Computed values

revPBE run on TiSnS4, two-dimensional (2D) nanosheet, -3% biaxial strain in its plane finished: electronic density of states near the Fermi level (within about 0.2 eV) = 0.134 states/eV per atom
DFT-PBEsol run on Ga4Al4P7As (space group No. 156), +0.5% uniaxial strain along [0001] finished: computed min. direct gap = 1.210 eV
PBE+D3(BJ) run on cubic lithium bismuthide, -2.25% uniaxial strain along [111] (remark: doubtful: the gap is so narrow that the bands may be inverted) finished: mh* (harmonic average over directions) = 0.181 mₑ
DFT-PBE run on SnO2 (stannic oxide) (space group No. 20) finished: computed min. direct gap = 2.091 eV; vs experiment: SnO2 (P42/mnm): band gap 3.6 eV (bulk)
GFN1-xTB (tight binding) run on Ge2SiC (space group No. 187), at 4 GPa (remark: doubtful: it relaxed to a cell whose proportions differ from the given one's by over 8%) finished: cell volume per atom = 17.3 Å3/atom
DFT (r2SCAN) run on BaPd2Sb2 (space group No. 123), -1% biaxial strain in the (001) plane finished: cell volume per atom = 25.7 Å3/atom
PET-MAD-S 1.6+D3(BJ) (machine-learned potential) run on h-scandium mononitride finished: cell volume per atom = 13.2 Å3/atom; vs experiment: ScN (Fm-3m): volume 10.94 Å³/atom (diffraction)
DFT-PBE run on Y2Mn2In (space group No. 127) finished: highest spin magnetic moment among all atomic sites = 3.020 μB
DFT (r2SCAN) run on wurtzite InN (space group P63mc) (remark: doubtful: so small a gap may close between the k-points) finished: computed Eg = 0.08 eV; vs experiment: band gap 0.67 eV (direct)
DFT (r2SCAN) run on MoAl2 (space group No. 225) (remark: doubtful) finished: magnetic moment = 0.61 μB/atom
DFT (r2SCAN) run on WCrAl10 (space group No. 149) finished: cell volume per atom = 14.7 Å3/atom
PBE+U run on Ag2VO3F (space group No. 15) finished: magnetic moment = 0.00 μB/atom